Computed values

formula, space group, case, experimental value, functional, remark, result
intermetallic MgLu₂Ga(110) surface, "Fm3̄m, cubic", film thickness 7.5 Å, -, SCAN, -, mean density of states in a window of roughly ±0.2 eV centred on EF 0.736 states/eV per atom
Mg₃ZnSSeTe₂, "Pm, monoclinic", -, -, AM05, -, hole effective mass (harmonic mean over directions) 0.640 m₀; energy relative to the composition-weighted average of Mg₄SSeTe₂ and Zn₄SSeTe₂ in their Pm forms 26.03 meV/atom
niobium chromium germanide NbCrGe, "P6̄2m, hexagonal", "(101̄0) surface plane, film thickness 5.8 Å", -, revPBE, doubtful, mean density of states in a window of roughly ±0.2 eV centred on EF 0.930 states/eV per atom
BeGeAsP, Pm, "neutral Ge interstitial, 32-atom cell, from the pure elements", -, rSCAN, doubtful: it includes the strain energy of another functional's geometry, energy of formation 3.4 eV
CoNiGeSi, "P2₁, monoclinic", -, -, PW91, -, mean density of states in a window of roughly ±0.2 eV centred on EF 0.444 states/eV per atom
indium gallium aluminum arsenide InGaAlAs₃, "Imm2, orthorhombic", "(010) surface plane, film thickness 10.4 Å", -, DFT (LDA), -, electron affinity χ 4.3 eV
C54 titanium disilicide, "Fddd, orthorhombic", "neutral Si on the Ti site (Si_Ti), 36-site supercell", -, rev-vdW-DF2, -, mean density of states in a window of roughly ±0.4 eV centred on EF 0.402 states/eV per atom
2H-Si₀.₅Ge₀.₅(101̄0) surface, -, H-capped slab of thickness 16.9 Å, -, SCAN, -, electron affinity χ 3.6 eV
scandium indium aluminum nitride Sc₂InAlN₄, "C2/m, monoclinic", "(010) surface plane, film thickness 6.4 Å", -, DFT-PBE, -, surface formation energy 1.9 J m⁻²
hexagonal barium titanium oxide, "P6₃/mmc, hexagonal", "neutral interstitial Ti (Tiᵢ), 30-site supercell", -, DFT (LDA), "doubtful: the moment doesn't fit the electron count, so bands are partly filled on this k-mesh", total spin moment per cell 1.257 Bohr magnetons; maximum atom-resolved spin moment 0.611 Bohr magnetons
In, -, "(0001) film, about 14 Å thick, with Ge for the outermost In", -, DFT (LDA), doubtful, mean density of states in a window of roughly ±0.2 eV centred on EF 0.526 states/eV per atom
ordered Cd₀.₂Hg₀.₈S(100) surface, "Imm2, orthorhombic", film thickness 4.2 Å, -, DFT (r2SCAN), -, electron affinity χ 4.2 eV
rutile hafnium dioxide(001) surface, "P4₂/mnm, tetragonal", film thickness 6.4 Å, "bulk HfO2 (monoclinic, P21/c): smallest direct gap 5.61 eV (powder, 300 K, diffuse reflectance)", HSEsol, -, theoretical min. direct gap 5.688 eV
KYS2, R-3m, "(11-20) surface, 6.1 Å film", -, DFT-PBE, -, average distance from each atom to its closest neighbor 2.783 Å; slab thickness between the outermost nuclei 4.526 Å; shortest interatomic distance 2.593 Å
zirconium orthogermanate(001) surface, "I4₁/a, tetragonal", film thickness 7.9 Å, -, DFT-PBEsol, -, surface formation energy 1.1 J m⁻²
ordered GaSe₀.₆₂₅S₀.₃₇₅, -, nanosheet, -, DFT-PBEsol, doubtful: the cell and its end members may not have kept one structure, enthalpy of mixing from the two-dimensional end members GaS and GaSe of the same structure type 3.890 meV/atom
Si2N2O, Cmc21, -, "formation enthalpy -925 kJ/mol (sinoite, 298.15 K)", PBEsol+D3, -, ΔEf -1.8 eV atom⁻¹
intermetallic TiMo(100) surface, "Cmmm, orthorhombic", film thickness 7.9 Å, -, DFT (r2SCAN), -, WF 3.6 eV
ordered AlSb₀.₇₅P₀.₂₅, "P4̄2m, tetragonal", "neutral Al vacancy (V_Al), -1% biaxial strain in the (001) plane, 32-atom supercell", -, DFT-PBEsol, -, average outward displacement of the defect's nearest neighbors -0.303 Å; maximum host-atom displacement 0.476 Å
hafnium titanium nitride Hf₂TiN₃, "I4/mmm, tetragonal", "(001) surface plane, film thickness 13.5 Å", -, DFT-PBEsol, doubtful: it includes the strain energy of another functional's geometry, surface formation energy 1.6 J m⁻²
calcium magnesium fluoride CaMgF₄, "I4₁md, tetragonal", -, -, DFT-PBE, -, volume 14 A^3/atom
ordered Sc₀.₅Ga₀.₅N(112̄0) surface, "P3m1, trigonal", film thickness 8.5 Å, -, DFT-PBEsol, -, electron affinity χ 2.3 eV
hP12-WB2, P63/mmc, "P substituting for B (site 3 of 3), 1 in 32", -, DFT (r2SCAN), -, mean density of states in a window of roughly ±0.4 eV centred on EF 0.278 states/eV per atom
lithium copper niobium sulfide Li₅CuNb₂S₈, "P1, triclinic", two solute atoms near each other, -, DFT-PBEsol, -, pair interaction energy (negative = attractive) 0.011 eV